DFT-r2SCAN gives Sc4Mo3 in #148 a heat of formation of 0.2 eV per atom.
r²SCAN+rVV10 gives Sb2Te3 in Pnma a ΔE vs. competing phases of 16 meV/atom.
DFT-r2SCAN predicts that Gd2Si2O7 in #227 has a volume of 10 Å3/atom. In the lab, Gd2Si2O7 (P-1) shows a volume of 12.29 Å³/atom (diffraction).
r²SCAN+rVV10 predicts that PbSn2GeTe4 in #6 has a lattice thermal conductivity along the a axis at room temperature from the Boltzmann transport equation with r2SCAN of 0.39 W/(m K), a component of the lattice thermal conductivity tensor along b at room temperature (DFT-r2SCAN, BTE) of 1.61 W/(m K), a κ_ph ∥ c (300 K, BTE, r2SCAN) of 1.04 W/(m K), a cutoff MFP giving half of the total lattice thermal conductivity at room temperature by the BTE with the r2SCAN meta-GGA of 7.8 nm, an isotope-pure κ_ph at room temperature, averaged over directions (BTE, r2SCAN) of 1.03 W/(m K) and a four-phonon scattering fraction for heat-carrying modes at room temperature from the Boltzmann transport equation with r2SCAN of 17.4 %.
r²SCAN+rVV10 gives K5MnZrNbO5F6 in #113 a density of 3.63 g/cm3, a ΔE vs. competing phases of 10 meV/atom and a cohesion energy of 5.20 eV per atom.
DFT-r2SCAN gives the (10-10) surface of AlIrO3 in P63/mmc a surface energy of 2.3 J/m2.
DFT-r2SCAN gives Ca8MnGe in #129 (wavelength: 555, thickness: 10) a minimum plasma energy over polarizations of 0.37 eV, a middle principal plasma frequency normalised by the highest of 1, a R at 555 nm of 51 %, a −ε′/ε″ (555 nm) of 0.51, a lightness index L* of 77 and an a* (+ red, − green) of -4.
DFT-r2SCAN predicts that PdTe2 in #205 has a density of 8.11 g/cm3, a ΔE vs. competing phases of 43 meV/atom, a cohesion energy of 3.17 eV per atom and a N(E_F) of 0.42 per eV per atom. Experimentally, PdTe2 (Cd(OH)2 (C6) type, P-3m1) has a density of 8.33 g/cm³ (single crystal, pycnometry).
r²SCAN+rVV10 gives Sc2BeSi3 in #191 a rigidity modulus of 82 GPa and an E-modulus of 196 GPa.
linear response in r²SCAN gives V4C3 in #65 (spin-orbit: if heavy) a r2SCAN electron-phonon coupling constant λ including any spin-orbit correction of 0.49.
DFT-HSE06 gives Pb2SnO6 in Pnnm a computed E_g (direct) of 1.00 eV, a density of 8.78 g/cm3 and a ΔE vs. competing phases of 16 meV/atom.
r²SCAN+U gives Cu3HfTa3O11 in #9 a bulk modulus of 203 GPa.